Computed values

cubic BAs (F-43m), -2.4% biaxial strain in the (111) plane by PBE => mean electron effective mass 0.31 m_e
antifluorite dilithium selenide by PBEsol => mean electron effective mass 0.37 m_e
Li6BiSb (P4/mmm), 1 + 1 superlattice by PBEsol => mean electron effective mass 0.34 m_e
ordered Na$_{0.75}$Li$_{0.25}$Br (Pm$\bar{3}$m) by SCAN => mean electron effective mass 0.34 m_e
beta-cristobalite silicon(IV) oxide (I$\bar{4}$2d), +2% uniaxial strain along [001] by PBEsol => mean electron effective mass 0.55 m_e; vs observed: SiO2 (amorphous): electron mass 0.5 m_e (film, tunnelling effective mass, thermally grown thin oxide, Fowler-Nordheim tunnelling)
TiSiC2 (P3m1), +2.25% uniaxial strain along [11-20] by MS2 (remark: doubtful: the k-points may have missed a band edge, or a crossing of bands) => mean electron effective mass 0.32 m_e
T2-MgAl$_2$C$_2$ (P$\bar{3}$m1) by PBE => mean electron effective mass 0.37 m_e
octalithium stannate (Li$_8$SnO$_6$) (R$\bar{3}$) by GLLB-SC => mean electron effective mass 0.70 m_e
antifluorite disodium telluride, at 2 GPa by PBEsol => mean electron effective mass 0.21 m_e
half-Heusler titanium nickel stannide, at 2.5 GPa by r2SCAN => mean electron effective mass 0.77 m_e; vs observed: TiNiSn (half-Heusler, F-43m): electron mass 1.9 m_e (polycrystal, 1.3e+19 carriers per cm³, 298 K, density-of-states, derived from Seebeck coefficient and carrier density, minor Ti6Sn5 and Sn phases, Seebeck and Hall)
trilithium antimonide (Li$_3$Sb) (Fm$\bar{3}$m), -0.8% biaxial strain in the (001) plane by MS2 => mean electron effective mass 0.36 m_e
Al1 B1 P1 Sb1 (P3m1), at 12 GPa by r2SCAN => mean electron effective mass 0.34 m_e
3C-carborundum (F$\bar{4}$3m), +3% biaxial strain in the (110) plane by PBE => mean electron effective mass 0.30 m_e; vs observed: unstrained SiC (zincblende, F-43m): electron mass 0.31 m_e
calcium difluoride (CaF$_2$) (Fm$\bar{3}$m) by PBE => mean electron effective mass 0.55 m_e
magnesite (magnesium carbonate) (R$\bar{3}$c), +1% biaxial strain in the (0001) plane by TPSS => mean electron effective mass 1.18 m_e
zincblende zinc monosulfide, at 1.5 GPa by WC => mean electron effective mass 0.17 m_e; vs observed: ZnS (zincblende, F-43m) at ambient pressure: electron mass 0.3 m_e (298 K)
2H-stannic sulfide (P$\bar{3}$m1) by PBE+D3(BJ) => mean electron effective mass 0.38 m_e
ZnGeN2 (R-3m) by vdW-DF-C09 => mean electron effective mass 0.41 m_e
cubic indium monophosphide (F$\bar{4}$3m), at 3 GPa by LDA => mean electron effective mass 0.06 m_e; vs observed: InP (F-43m) at ambient pressure: electron mass 0.077 m_e (at Γ)
caesium silver bismuth chloride double perovskite (Fm$\bar{3}$m) by MS2 => mean electron effective mass 0.38 m_e
antifluorite dirubidium selenide (Fm$\bar{3}$m), -1.2% biaxial strain in the (001) plane by PBEsol => mean electron effective mass 0.31 m_e
sodium indate (NaInO$_2$) (P6$_3$/mmc), on the lattice of CuInO2 by PBEsol => mean electron effective mass 0.26 m_e
cubic gallium monophosphide, +1.6% biaxial strain in the (001) plane by revTPSS => mean electron effective mass 0.32 m_e; vs observed: unstrained GaP (F-43m): electron mass 0.35 m_e (298 K)
B4AsN3 (P-43m) by PBE => mean electron effective mass 0.35 m_e
Al1 Ca1 H1 Si1 (P3m1), -3% biaxial strain in the (0001) plane, other dimensions held by LDA (remark: doubtful: the gap is so narrow that the bands may be inverted) => mean electron effective mass 0.41 m_e
B1 sodium fluoride, -3% uniaxial strain along [110] by PBE+D3 => mean electron effective mass 0.56 m_e
MgCdSe2 (R-3m), on the lattice of MgZnSe2 by PBE => mean electron effective mass 0.24 m_e
ordered In$_{0.5}$Sc$_{0.5}$N (R3m) by r2SCAN => mean electron effective mass 0.22 m_e
InAlP2 (P-4m2) by PBE => mean electron effective mass 0.16 m_e
KTaO3 (Pm-3m), at 20 GPa by LAK => mean electron effective mass 0.42 m_e; vs observed: KTaO3 (Pm-3m): electron mass 0.5 m_e (density-of-states, degenerate n-type, Schottky barrier tunnelling)
SnZnO2 (I-42d) by AM05 (remark: doubtful: the gap is so narrow that the bands may be inverted) => mean electron effective mass 0.44 m_e
zincblende zinc monoselenide, -0.75% biaxial strain in the (001) plane by AM05 => mean electron effective mass 0.10 m_e; vs observed: unstrained ZnSe (F-43m): electron mass 0.13 m_e